Computed values

## anatase TiO2 [I4_1/amd, No. 141]
DFT-PBEsol results
energy relative to the rutile phase: -19.84 meV atom⁻¹

## NiPdCo [P3m1, No. 156]
MACE-MPA-0 (machine-learned potential) results
E_f: 0.08 eV per atom

## rock-salt SnTe [Fm-3m], at 3 GPa
DFT-r2SCAN results
T_m: 1127 K
expt.: SnTe (rock salt, Fm-3m) at ambient pressure: melting point 807 °C

## beta′-AgZn [Pm-3m, No. 221]
DFT-PBEsol results
V/N: 15.1 Å³/atom
expt.: volume 15.72 Å³/atom (diffraction)

## InSc4N5 [Immm, No. 71]
r2SCAN+rVV10 results
computed direct band gap: 1.193 eV

## TaPtTe4 [P2/m]
PW91 results
N(E) within ~0.2 eV of E_F: 0.614 states/eV per atom

## SnPb4Se5 [I4/mmm, No. 139], (001) in-plane biaxial strain of -0.8%
DFT (LDA) results
E(ε) − E(0): 1.791 meV atom⁻¹
average of the two in-plane principal stresses (tension taken as positive): -1.341 GPa

## MoW2GeSi5 [Cm, No. 8], (100) in-plane biaxial strain of +2%
r2SCAN+rVV10 results
N(E) within ~0.2 eV of E_F: 0.084 states/eV per atom

## Rh3Mo [Pm-3m, No. 221], in the unit cell of NbRh3
DFT-PBEsol results
B_0: 265 GPa

## SbB5N6 [P-6m2, No. 187]
PBE+D3(BJ) results
calculated density: 3.257 g/cc
mean NN distance: 1.652 Å
unit cell dimension a: 2.861 Å
c-axis lattice parameter: 18.69 Å
average distance from the Sb site to its 3 nearest neighbors: 1.652 Å

## B2AlP2As [P3m1], +1.2% uniaxial strain along [0001]
GW (G₀W₀@PBE) results
computed band gap: 1.20 eV

## In2NP [P-6m2, No. 187]
PBE+D3(BJ) results
V/N: 24.3 Å³/atom

## Fe2Co3Pd3 [P4mm]
PET-OMat-S (machine-learned potential) results
V/N: 12.9 Å³/atom

## Zr4HfSe10 [R-3m, No. 166]
MACE-MPA-0 (machine-learned potential) results
B_0: 81 GPa

## GaIn2Sb3 [P3m1, No. 156], +3% biaxial (0001) strain at constant perpendicular cell length
DFT-PBEsol results
computed band gap: 0.00 eV

## InP [P-6m2, No. 187]
WC results
remark: doubtful: it includes the strain energy of another functional's geometry
total energy with respect to the R-3m structure: 245.2 meV atom⁻¹